Calculated properties

[LAK] Cu₃Li in Pm3̄m: average DOS within approximately ±0.4 eV of the Fermi level = 0.286 states/eV per atom
[DFT (LDA)] Y₃ZrIr₂Rh₂ in P4mm, (2,2) superlattice: average DOS within approximately ±0.4 eV of the Fermi level = 0.545 states/eV per atom
[DFT (r2SCAN)] L12 TiPt3 in Pm-3m (remark: doubtful: the average over energy may be far from the value at the Fermi level itself, and can even change the other way): average DOS within approximately ±0.4 eV of the Fermi level = 0.668 states/eV per atom
[v2-sregTM] CoIr₂PdGe₄ in Pm: average DOS within approximately ±0.4 eV of the Fermi level = 0.382 states/eV per atom
[vdW-DF3-opt1] ordered Ti₀.₇₅Hf₀.₂₅ in P6₃/mmc: average DOS within approximately ±0.4 eV of the Fermi level = 1.299 states/eV per atom
[optPBE-vdW] MnCoSi in Pnma: average DOS within approximately ±0.4 eV of the Fermi level = 0.753 states/eV per atom, spin polarization near the Fermi level = -16.60 %, highest spin moment of any atom = 2.691 μ_B; vs experiment: ordered moment = 2.2 μB (for Mn, roughly, in the non-collinear state)
[DFT (r2SCAN)] ZnPd3Cu2 in P-3m1: average DOS within approximately ±0.4 eV of the Fermi level = 0.225 states/eV per atom
[DFT (r2SCAN)] Nb₂Ta₂AlGa in P6̄m2, (1,1) superlattice: average DOS within approximately ±0.4 eV of the Fermi level = 0.675 states/eV per atom
[DFT (r2SCAN)] SrNiRuGe₂ in I4̄m2: average DOS within approximately ±0.4 eV of the Fermi level = 0.394 states/eV per atom
[hybrid DFT (HSE06)] Ti2TaNbBi2 in P4mm, 1 + 1 superlattice (remark: doubtful: the average over energy may be far from the value at the Fermi level itself, and can even change the other way): average DOS within approximately ±0.4 eV of the Fermi level = 0.428 states/eV per atom
[DFT (PBEsol)] NbWC₂ in Pmm2, (3,3) superlattice: average DOS within approximately ±0.4 eV of the Fermi level = 0.520 states/eV per atom
[DFT (PBEsol)] Sc₄As₂BiSb in R3̄m, (1,1) superlattice: average DOS within approximately ±0.4 eV of the Fermi level = 0.273 states/eV per atom
[DFT (r2SCAN)] RuSiTe4 in Pca21, 2 + 2 superlattice: average DOS within approximately ±0.4 eV of the Fermi level = 0.348 states/eV per atom
[DFT (LDA)] La₂Y₂GePTe₂ in Cmmm, (1,1) superlattice: average DOS within approximately ±0.4 eV of the Fermi level = 0.342 states/eV per atom
[hybrid DFT (HSE06)] InSnCu₂ in P3̄m1, (4,4) superlattice: average DOS within approximately ±0.4 eV of the Fermi level = 0.308 states/eV per atom
[DFT (PBEsol)] MgHfNbC in P2/m, (1,1) superlattice: average DOS within approximately ±0.4 eV of the Fermi level = 0.581 states/eV per atom
[DFT (LDA)] Ca₂Rh₂SiGeN₂ in P4mm, (1,1) superlattice: average DOS within approximately ±0.4 eV of the Fermi level = 0.211 states/eV per atom
[DFT (PBEsol)] TaNi₃Al₂ in P4/mmm: average DOS within approximately ±0.4 eV of the Fermi level = 0.658 states/eV per atom
[DFT (r2SCAN)] FeCo4Pt in Amm2: average DOS within approximately ±0.4 eV of the Fermi level = 0.779 states/eV per atom, spin polarization near the Fermi level = -66.04 %, highest spin moment of any atom = 2.948 μ_B
[DFT (PBEsol)] Nb₂Fe in I4/mmm: average DOS within approximately ±0.4 eV of the Fermi level = 0.940 states/eV per atom, spin polarization near the Fermi level = 27.57 %, highest spin moment of any atom = 1.084 μ_B, E_MCA (positive: easy axis, negative: easy plane) = 0.004 meV/atom, MAE per unit volume (positive for easy-axis anisotropy) = 0.040 MJ/m³, orbital moment of the most magnetic element = 0.025 μ_B
[hybrid DFT (HSE06)] VWO4 in Pmn21, 2 + 2 superlattice: average DOS within approximately ±0.4 eV of the Fermi level = 0.154 states/eV per atom, spin polarization near the Fermi level = 31.75 %, highest spin moment of any atom = 1.501 μ_B
[DFT (r2SCAN)] Fe₂PtNi₃ in P4/mmm: average DOS within approximately ±0.4 eV of the Fermi level = 0.882 states/eV per atom, spin polarization near the Fermi level = -57.44 %, highest spin moment of any atom = 2.949 μ_B
[mTASK] NbMoB₄ in P6/mmm, (1,1) superlattice: average DOS within approximately ±0.4 eV of the Fermi level = 0.343 states/eV per atom
[DFT (PBEsol)] Fe2CoPt in I4/mmm: average DOS within approximately ±0.4 eV of the Fermi level = 1.187 states/eV per atom, spin polarization near the Fermi level = -23.34 %, highest spin moment of any atom = 2.631 μ_B
[r²SCAN+rVV10] TiTaNbCo in F4̄3m: average DOS within approximately ±0.4 eV of the Fermi level = 0.958 states/eV per atom
[DFT (r2SCAN)] InAlNSb in P4̄m2: average DOS within approximately ±0.4 eV of the Fermi level = 0.246 states/eV per atom
[MS1] HfZrNi₂Ge₄ in P4mm: average DOS within approximately ±0.4 eV of the Fermi level = 0.618 states/eV per atom
[OFR2] LaAgPb in P63mc: average DOS within approximately ±0.4 eV of the Fermi level = 0.251 states/eV per atom
[MS-PBEl] TaMoC₂ in P6̄m2, (3,3) superlattice: average DOS within approximately ±0.4 eV of the Fermi level = 0.487 states/eV per atom
[DFT (r2SCAN)] W₂IrPt₅ in Amm2: average DOS within approximately ±0.4 eV of the Fermi level = 0.629 states/eV per atom
[TPSS] LaV₂Si₂C in P4/mmm: average DOS within approximately ±0.4 eV of the Fermi level = 0.641 states/eV per atom
[DFT (PBEsol)] ScCoZn in Imma: average DOS within approximately ±0.4 eV of the Fermi level = 0.864 states/eV per atom